compound & symmetry & lab value & method & incompressibility [GPa] \\
\hline
SnZnAsP & Cc, No. 9 & - & DFT (r2SCAN) & 68 \\
SnNi$_{2}$Ho$_{6}$ & Immm, No. 71 & - & DFT (r2SCAN) & 62 \\
NiGeSbO$_{6}$ & P$\bar{3}$1c, No. 163 & - & r2SCAN+U & 162 \\
Al$_{3}$Cr & I4/mmm, No. 139 & - & DFT (r2SCAN) & 102 \\
Cu$_{3}$Pt$_{4}$Rh & I4/mmm, No. 139 & - & DFT (r2SCAN) & 230 \\
Zn$_{2}$RhHf$_{3}$ & P4/mmm, No. 123 & - & DFT (r2SCAN) & 143 \\
Sn$_{4}$RhSr & Cmcm, No. 63 & - & DFT (r2SCAN) & 66 \\
InTi$_{2}$C & P6$_{3}$/mmc, No. 194 & bulk modulus = 148 GPa (211 MAX phase, hexagonal, powder, 300 K, high-pressure synchrotron XRD in DAC) & DFT (r2SCAN) & 138 \\